DFT results

Within r2SCAN, Cu₃RhSr₄ (space group Pmm2, No. 25) is found to have a unscreened plasma energy of free electrons of 3.14 eV, a least unscreened plasma energy over polarisations of 2.22 eV, a lowest plasmon of 6.53 eV, a plasmonic quality −ε1/ε2 at 633 nm of 0.27, a sunlight absorbed by an opaque piece of 45 % and a daylight through a 10 nm film of 39 %.
Rh₃ZrHf₂ (space group P3̄m1, No. 164) was studied in r2SCAN, where its unscreened plasma energy of free electrons equals 4.53 eV, its least unscreened plasma energy over polarisations equals 4.32 eV, its lowest plasmon equals 12.00 eV, its plasmonic quality −ε1/ε2 at 633 nm equals 0.39, its sunlight absorbed by an opaque piece equals 39 % and its daylight through a 10 nm film equals 38 %.
Within r2SCAN, AgMn₂Ti₃ (space group P4/mmm, No. 123) is found to have a unscreened plasma energy of free electrons of 3.48 eV, a least unscreened plasma energy over polarisations of 3.43 eV, a lowest plasmon of 11.10 eV, a sunlight absorbed by an opaque piece of 42 %, a daylight through a 10 nm film of 12 % and a width of hyperbolic range of 0.00 eV.
SnAl₄Ga₃Ba₂ (space group P4̄m2, No. 115) was studied in r2SCAN, where its unscreened plasma energy of free electrons equals 4.54 eV, its least unscreened plasma energy over polarisations equals 1.71 eV, its lowest plasmon equals 11.95 eV, its sunlight absorbed by an opaque piece equals 39 %, its daylight through a 10 nm film equals 15 % and its width of hyperbolic range equals 0.19 eV.
Within r²SCAN+rVV10, InSn4Te5 (space group R-3m) is found to have a unscreened plasma energy of free electrons of 3.18 eV, a least unscreened plasma energy over polarisations of 3.01 eV, a lowest plasmon of 14.60 eV, a plasmonic quality −ε1/ε2 at 633 nm of 0.31, a sunlight absorbed by an opaque piece of 35 % and a daylight through a 10 nm film of 12 %.
Within r2SCAN, BiPd₂Sb (space group Pbcm, No. 57) is found to have a unscreened plasma energy of free electrons of 5.64 eV, a least unscreened plasma energy over polarisations of 5.49 eV, a lowest plasmon of 14.39 eV, a plasmonic quality −ε1/ε2 at 633 nm of 1.1, a sunlight absorbed by an opaque piece of 27 % and a daylight through a 10 nm film of 29 %.
Within r2SCAN, InZn₂Ba₂ (space group Immm, No. 71) is found to have a unscreened plasma energy of free electrons of 3.48 eV, a least unscreened plasma energy over polarisations of 1.91 eV, a lowest plasmon of 9.40 eV, a plasmonic quality −ε1/ε2 at 633 nm of 0.41, a sunlight absorbed by an opaque piece of 44 % and a daylight through a 10 nm film of 39 %.
Pd₁₂NbMg₃ (space group P4/mmm, No. 123) was studied in r2SCAN, where its unscreened plasma energy of free electrons equals 3.71 eV, its least unscreened plasma energy over polarisations equals 3.09 eV, its lowest plasmon equals 8.13 eV, its plasmonic quality −ε1/ε2 at 633 nm equals 0.29, its sunlight absorbed by an opaque piece equals 37 % and its daylight through a 10 nm film equals 19 %.
AgPd₈Ca₃ (space group R3m, No. 160) was studied in r2SCAN, where its unscreened plasma energy of free electrons equals 3.61 eV, its least unscreened plasma energy over polarisations equals 3.30 eV, its lowest plasmon equals 8.87 eV, its plasmonic quality −ε1/ε2 at 633 nm equals 0.51, its sunlight absorbed by an opaque piece equals 37 % and its daylight through a 10 nm film equals 32 %.
Within r2SCAN, In₂CuRh₄Ni (space group P4/mmm, No. 123) is found to have a unscreened plasma energy of free electrons of 4.56 eV, a least unscreened plasma energy over polarisations of 4.50 eV, a plasmonic quality −ε1/ε2 at 633 nm of 0.23, a sunlight absorbed by an opaque piece of 38 %, a daylight through a 10 nm film of 22 % and a width of hyperbolic range of 0.00 eV.
NbN (space group Fm-3m) was studied in r2SCAN, where its unscreened plasma energy of free electrons equals 10.01 eV, its lowest plasmon equals 16.24 eV, its plasmonic quality −ε1/ε2 at 633 nm equals 3.6, its sunlight absorbed by an opaque piece equals 10 %, its daylight through a 10 nm film equals 33 % and its mean interband ε2 from 800 to 2500 nm equals 18. In experiments on NbN (Fm-3m), the plasma energy is 10.6 eV (film, ellipsometry).
Within r2SCAN, SnIr₂RhMg₂Y₃ (space group Amm2, No. 38) is found to have a unscreened plasma energy of free electrons of 3.01 eV, a least unscreened plasma energy over polarisations of 2.16 eV, a lowest plasmon of 14.43 eV, a plasmonic quality −ε1/ε2 at 633 nm of 0.04, a sunlight absorbed by an opaque piece of 42 % and a daylight through a 10 nm film of 25 %.
Within r2SCAN, RhMn₄Ta₅ (space group P4/mmm, No. 123) is found to have a unscreened plasma energy of free electrons of 3.48 eV, a least unscreened plasma energy over polarisations of 2.52 eV, a lowest plasmon of 22.38 eV, a sunlight absorbed by an opaque piece of 43 %, a daylight through a 10 nm film of 13 % and a width of hyperbolic range of 0.00 eV.
Within r2SCAN, BaPd2AuP (space group P4/nmm) is found to have a unscreened plasma energy of free electrons of 2.62 eV, a least unscreened plasma energy over polarisations of 1.97 eV, a lowest plasmon of 11.42 eV, a sunlight absorbed by an opaque piece of 52 %, a daylight through a 10 nm film of 31 % and a width of hyperbolic range of 0.00 eV.
VMo4Rh5 (space group Pmmm) was studied in r2SCAN, where its unscreened plasma energy of free electrons equals 6.68 eV, its least unscreened plasma energy over polarisations equals 6.19 eV, its lowest plasmon equals 10.12 eV, its plasmonic quality −ε1/ε2 at 633 nm equals 0.11, its sunlight absorbed by an opaque piece equals 31 % and its daylight through a 10 nm film equals 9 %.
Within r2SCAN, Cu₄Sc₂As₅ (space group I4/mmm, No. 139) is found to have a unscreened plasma energy of free electrons of 4.15 eV, a least unscreened plasma energy over polarisations of 1.93 eV, a lowest plasmon of 17.66 eV, a plasmonic quality −ε1/ε2 at 633 nm of 0.18, a sunlight absorbed by an opaque piece of 42 % and a daylight through a 10 nm film of 31 %.
Mn₄MoV₃ (space group Pmmm, No. 47) was studied in r2SCAN, where its unscreened plasma energy of free electrons equals 4.35 eV, its least unscreened plasma energy over polarisations equals 4.02 eV, its lowest plasmon equals 12.76 eV, its sunlight absorbed by an opaque piece equals 45 %, its daylight through a 10 nm film equals 23 % and its width of hyperbolic range equals 0.00 eV.
Within r2SCAN, Zn₅PtY₆ (space group Cmmm, No. 65) is found to have a unscreened plasma energy of free electrons of 3.25 eV, a least unscreened plasma energy over polarisations of 2.90 eV, a lowest plasmon of 12.46 eV, a sunlight absorbed by an opaque piece of 46 %, a daylight through a 10 nm film of 30 % and a width of hyperbolic range of 0.00 eV.
Within r2SCAN, YPdPtIn (space group P-6m2) is found to have a unscreened plasma energy of free electrons of 4.77 eV, a least unscreened plasma energy over polarisations of 3.86 eV, a lowest plasmon of 12.15 eV, a plasmonic quality −ε1/ε2 at 633 nm of 0.43, a sunlight absorbed by an opaque piece of 38 % and a daylight through a 10 nm film of 41 %.
NbAgAu (space group P4/nmm) was studied in r2SCAN, where its unscreened plasma energy of free electrons equals 5.33 eV, its least unscreened plasma energy over polarisations equals 3.81 eV, its lowest plasmon equals 10.61 eV, its plasmonic quality −ε1/ε2 at 633 nm equals 0.31, its sunlight absorbed by an opaque piece equals 31 % and its daylight through a 10 nm film equals 22 %.
Within r2SCAN, Au₂LaSrGe₂ (space group Imm2, No. 44) is found to have a unscreened plasma energy of free electrons of 3.08 eV, a least unscreened plasma energy over polarisations of 2.89 eV, a lowest plasmon of 12.42 eV, a plasmonic quality −ε1/ε2 at 633 nm of 0.40, a sunlight absorbed by an opaque piece of 50 % and a daylight through a 10 nm film of 42 %.
YbCsSe₂ (space group P6₃/mmc, No. 194) was studied in r²SCAN+rVV10, where its unscreened plasma energy of free electrons equals 1.16 eV, its lowest plasmon equals 13.62 eV, its sunlight absorbed by an opaque piece equals 83 %, its daylight through a 10 nm film equals 92 % and its mean interband ε2 from 800 to 2500 nm equals 2.8.
Within r2SCAN, BiNbZr₂ (space group P4/mmm, No. 123) is found to have a unscreened plasma energy of free electrons of 4.03 eV, a least unscreened plasma energy over polarisations of 3.74 eV, a lowest plasmon of 12.19 eV, a sunlight absorbed by an opaque piece of 44 %, a daylight through a 10 nm film of 19 % and a width of hyperbolic range of 0.00 eV.
Sn₂AuAgBa (space group I4̄m2, No. 119) was studied in r2SCAN, where its unscreened plasma energy of free electrons equals 5.05 eV, its least unscreened plasma energy over polarisations equals 4.74 eV, its lowest plasmon equals 10.33 eV, its sunlight absorbed by an opaque piece equals 45 %, its daylight through a 10 nm film equals 27 % and its width of hyperbolic range equals 0.00 eV.
Within r2SCAN, PtSc₃O (space group Cmcm, No. 63) is found to have a unscreened plasma energy of free electrons of 2.42 eV, a least unscreened plasma energy over polarisations of 1.70 eV, a lowest plasmon of 9.09 eV, a plasmonic quality −ε1/ε2 at 633 nm of 0.16, a sunlight absorbed by an opaque piece of 48 % and a daylight through a 10 nm film of 41 %.
TiCoPt6 (space group P4/mmm) was studied in r2SCAN, where its unscreened plasma energy of free electrons equals 4.60 eV, its least unscreened plasma energy over polarisations equals 4.51 eV, its sunlight absorbed by an opaque piece equals 35 %, its daylight through a 10 nm film equals 9 %, its width of hyperbolic range equals 0.00 eV and its mean interband ε2 from 800 to 2500 nm equals 42.
Zn₄CuNi (space group C2/m, No. 12) was studied in r2SCAN, where its unscreened plasma energy of free electrons equals 7.28 eV, its least unscreened plasma energy over polarisations equals 6.57 eV, its lowest plasmon equals 13.08 eV, its plasmonic quality −ε1/ε2 at 633 nm equals 0.49, its sunlight absorbed by an opaque piece equals 29 % and its daylight through a 10 nm film equals 30 %.
Cu₂LaBaSb₂ (space group P3̄m1, No. 164) was studied in r²SCAN+rVV10, where its unscreened plasma energy of free electrons equals 2.15 eV, its least unscreened plasma energy over polarisations equals 0.47 eV, its lowest plasmon equals 11.98 eV, its sunlight absorbed by an opaque piece equals 58 %, its daylight through a 10 nm film equals 31 % and its width of hyperbolic range equals 0.05 eV.
Within r2SCAN, PdCu₂Te₂Se (space group C2/m, No. 12) is found to have a unscreened plasma energy of free electrons of 2.40 eV, a least unscreened plasma energy over polarisations of 1.02 eV, a lowest plasmon of 16.42 eV, a plasmonic quality −ε1/ε2 at 633 nm of 0.45, a sunlight absorbed by an opaque piece of 46 % and a daylight through a 10 nm film of 41 %.
Within r2SCAN, SnTaHf₆ (space group Pm3̄, No. 200) is found to have a unscreened plasma energy of free electrons of 3.26 eV, a lowest plasmon of 18.13 eV, a plasmonic quality −ε1/ε2 at 633 nm of 0.34, a sunlight absorbed by an opaque piece of 38 %, a daylight through a 10 nm film of 27 % and a mean interband ε2 from 800 to 2500 nm of 49.
Within r2SCAN, InRhBa (space group P2₁3, No. 198) is found to have a unscreened plasma energy of free electrons of 1.98 eV, a lowest plasmon of 9.77 eV, a plasmonic quality −ε1/ε2 at 633 nm of 0.23, a sunlight absorbed by an opaque piece of 46 %, a daylight through a 10 nm film of 33 % and a mean interband ε2 from 800 to 2500 nm of 27.
Within r²SCAN+rVV10, Bi₂ZnCa (space group P4/nmm, No. 129) is found to have a unscreened plasma energy of free electrons of 4.63 eV, a least unscreened plasma energy over polarisations of 1.17 eV, a lowest plasmon of 13.57 eV, a sunlight absorbed by an opaque piece of 44 %, a daylight through a 10 nm film of 22 % and a width of hyperbolic range of 0.80 eV.